First-principles data

When rhombohedral LaRbS2 (R-3m, rhombohedral) is calculated with r2SCAN meta-GGA, the unit-cell edge length a is 4.317 Å and the c-axis lattice parameter is 22.97 Å. When LaRbS2 (R-3m) is measured, a = 4.292, c = 22.89 Å (α-NaFeO2 type, X-ray diffraction). When trigonal Ge5Si3 (P3m1, trigonal) is calculated with DFT (PBE), the unit-cell edge length a is 3.986 Å and the c-axis lattice parameter is 13.08 Å. When zinc-blende CdS is calculated with DFT (PBEsol), the unit-cell edge length a is 5.824 Å. Measurements on it find a = 5.82 Å (zincblende, synthetic). When hcp Cd (P63/mmc) is calculated with DFT (PBE) (remark: doubtful: the k-mesh, or the interpolation on it, may be too coarse), the unit-cell edge length a is 3.000 Å and the c-axis lattice parameter is 5.917 Å. Experiment gives it a = 2.979, c = 5.616 Å (hcp, 293 K). When HfTi3Si8 (C2) is calculated with r2SCAN meta-GGA, the unit-cell edge length a is 3.562 Å, the b is 13.84 Å and the c-axis lattice parameter is 7.166 Å. We ran DFT (PBEsol) on Cd on the Al site (Cd_Al) in tetragonal Al2CoCu (P4/mmm, tetragonal) (site fraction 1/16) (remark: doubtful: the cells may be in different spin or electronic states, so their differences needn't come from the stated change) and found that its unit-cell edge length a is 2.863 Å, its c-axis lattice parameter is 5.983 Å, its mean dopant-site bond length (CN = 14) is 2.738 Å and its change in average atomic volume is 1.819 %. We ran DFT (PBEsol) on orthorhombic BaH2 and found that its unit-cell edge length a is 6.655 Å, its b is 4.111 Å, its c-axis lattice parameter is 7.728 Å, its density ρ is 4.378 g/cm³, its ⟨d_NN⟩ is 2.630 Å and its separation of the closest pair of atoms is 2.558 Å. In the lab, it shows a = 6.782, b = 4.16, c = 7.843 Å (orthorhombic cotunnite-type, 298 K, Pnma setting, neutron powder diffraction, on the paper's own axes) and a density of 4.2 g/cm³ (273 K). We ran r2SCAN meta-GGA on wurtzite AlAs and found that its unit-cell edge length a is 4.005 Å and its c-axis lattice parameter is 6.587 Å. We ran r2SCAN meta-GGA on trigonal CHfN3Zr3 (P3m1, trigonal) and found that its unit-cell edge length a is 3.197 Å and its c-axis lattice parameter is 11.02 Å. When Hf2RuNi (P4/mmm) is calculated with DFT (PBE), the unit-cell edge length a is 3.204 Å, the c-axis lattice parameter is 6.479 Å, the density ρ is 12.90 g/cm³, the ⟨d_NN⟩ is 2.779 Å and the separation of the closest pair of atoms is 2.772 Å. When Co on the Cu site (Co_Cu) in cuprite (Cu2O) (site fraction 1/16) is calculated with DFT (PBEsol), the unit-cell edge length a is 4.221 Å, the mean dopant-site bond length (CN = 2) is 1.803 Å and the change in average atomic volume is -0.421 %. When trigonal B4NbTi (P-3m1, trigonal) is calculated with r2SCAN meta-GGA, the unit-cell edge length a is 3.065 Å and the c-axis lattice parameter is 6.538 Å. We ran DFT (PBEsol) on trigonal Al4In4N12ScY3 (P3m1, trigonal) and found that its unit-cell edge length a is 6.414 Å and its c-axis lattice parameter is 7.741 Å. When Pb substituting for Ga in In3GaAs4 (R3m) (1 in 4) is calculated with r2SCAN meta-GGA, the unit-cell edge length a is 4.292 Å, the c-axis lattice parameter is 41.81 Å, the mean dopant-site bond length (CN = 4) is 2.781 Å and the change in average atomic volume is 2.640 %. We ran r2SCAN meta-GGA on Zn on the Al site (Zn_Al) in beta-AlLi (12.5% Zn doping) and found that its unit-cell edge length a is 6.285 Å, its mean dopant-site bond length (CN = 8) is 2.668 Å and its change in average atomic volume is -2.045 %. We ran DFT (PBEsol) on Hf3Nb2Al3 (P63/mcm) and found that its unit-cell edge length a is 8.020 Å and its c-axis lattice parameter is 5.278 Å.